Computed values

According to B3LYP, cubic barium titanate ((001) plane strained biaxially by +2%, remaining dimensions unchanged) has a computed minimum vertical band gap of 3.333 eV. When unstrained BaTiO3 (Pm-3m) is measured, the band gap is 3.41 eV (thermal gap from high-temperature equilibrium conductivity (above 600 C), conductivity minimum vs PO2).

According to B3LYP, AsCaNaO4 (Pnma, No. 62) ((001) plane strained biaxially by +4.5%, remaining dimensions unchanged) has a computed minimum vertical band gap of 5.438 eV.

According to GLLB-SC, MgPb2Se2Te (Imm2, No. 44) (-1.5% isotropic strain within the (010) plane) has a computed minimum vertical band gap of 1.496 eV.

According to PBE, sulvanite-type copper tantalum selenide (P-43m, No. 215) (uniaxially strained by -0.5% along [111]) has a computed minimum vertical band gap of 2.020 eV.

At the HSE06@PBE level, HgBe3S2Se2 (Pmm2) (-1% biaxial strain in the (010) plane) shows a computed minimum vertical band gap of 2.378 eV.

According to HSE06@PBE, Hf5SiN8 (R-3m) (at 10 GPa) has a computed minimum vertical band gap of 2.391 eV.

According to r²SCAN+D3(BJ), InN (indium nitride) (remark: doubtful: the gap is so narrow that the bands may be crossed or inverted) has a computed minimum vertical band gap of 0.070 eV. In the lab, it shows a band gap of 0.69 eV (wurtzite, 298 K).

At the PBE+D3 level, demicheleite-(Br) (BiSBr) (Pnma) (-4.5% biaxial strain in the (100) plane, other dimensions held) shows a computed minimum vertical band gap of 1.880 eV. When BiSBr (Pnma) is measured, the smallest direct gap is 1.97 eV (nanostructure, diffuse reflectance).

At the LAK level, a two-dimensional structure of ClNZn2 shows a computed minimum vertical band gap of 0.863 eV.

At the GW (G0W0@PBE) level, MgSe2Zn (P3m1, No. 156) (+1.6% isotropic strain within the (0001) plane) shows a computed minimum vertical band gap of 2.747 eV.

According to PBE0, HgSTeZn (R3m, No. 160) has a computed minimum vertical band gap of 1.128 eV.

At the HSE06@PBE level, hexagonal lanthanum oxysulfide (P-3m1, No. 164) shows a computed minimum vertical band gap of 4.844 eV.

At the HSE06@PBE level, BAsO4 (boron arsenate) (P2_1, No. 4) (pressure: 15 GPa) shows a computed minimum vertical band gap of 6.410 eV.

According to GW (G0W0@PBE), AlNbO4 (aluminum niobate) (Cmmm, No. 65) (uniaxially strained by +2% along [001]) has a computed minimum vertical band gap of 3.126 eV.

At the PBEsol level, CaF4Pb (R-3m, No. 166) (-1% isotropic strain within the (0001) plane) shows a computed minimum vertical band gap of 4.837 eV.

At the HSE06@PBE level, K3InCl6 (Fm-3m) (at 3 GPa) shows a computed minimum vertical band gap of 5.548 eV.

According to HSE06, SnPtS3Se (P3m1) (-2.4% biaxial strain in the (0001) plane) has a computed minimum vertical band gap of 2.096 eV.

At the GW (G0W0@LDA) level, Al2As2GaP (P3m1, No. 156) shows a computed minimum vertical band gap of 1.957 eV.

At the HSE06@PBE level, KRbSn2O3 (R-3m) (+1.6% biaxial strain in the (0001) plane, other dimensions held) shows a computed minimum vertical band gap of 1.649 eV.

According to HSE03, AlAsGa2P2 (Imm2, No. 44) has a computed minimum vertical band gap of 2.323 eV.

According to HSE06@PBE, BaF2HfO2 (R3m, No. 160) (pressure: 1.5 GPa) has a computed minimum vertical band gap of 6.418 eV.

At the HSE06 level, cubic lead titanate shows a computed minimum vertical band gap of 2.716 eV.

According to PBEsol+U, tetragonal strontium titanate (I4/mcm, No. 140) has a computed minimum vertical band gap of 2.313 eV. In experiments on SrTiO3 (I4/mcm), the band gap is 3.2 eV (single crystal, 4.2 K, spectroscopic ellipsometry).

At the PBE level, SSeSnZn (P-6m2, No. 187) shows a computed minimum vertical band gap of 1.083 eV.

At the PBEsol level, Fe2HfMoSb2 (R3m, No. 160) (+1% isotropic strain within the (0001) plane) shows a computed minimum vertical band gap of 0.423 eV.

According to GW (G0W0@PBE), SnO (tin monoxide) (Cmc2_1, No. 36) has a computed minimum vertical band gap of 2.049 eV. Experimentally, SnO (P4/nmm) has a smallest direct gap of 2.5 eV.

According to mBJ, HfZrO4 (HZO) (P-4m2, No. 115) has a computed minimum vertical band gap of 5.367 eV.

At the LDA level, GeMgO6Sn2 (R3, No. 146) shows a computed minimum vertical band gap of 2.083 eV.

According to HSE06@PBE, BrI5Sn3 (P3m1, No. 156) has a computed minimum vertical band gap of 2.191 eV.

According to PBEsol, AgLiO6Ta2 (R3, No. 146) has a computed minimum vertical band gap of 2.182 eV.

According to LDA, AlB5N6 (R3, No. 146) has a computed minimum vertical band gap of 5.396 eV.

At the HSE06@PBE level, Ba3SrTaNbO9 (P3m1) shows a computed minimum vertical band gap of 5.112 eV.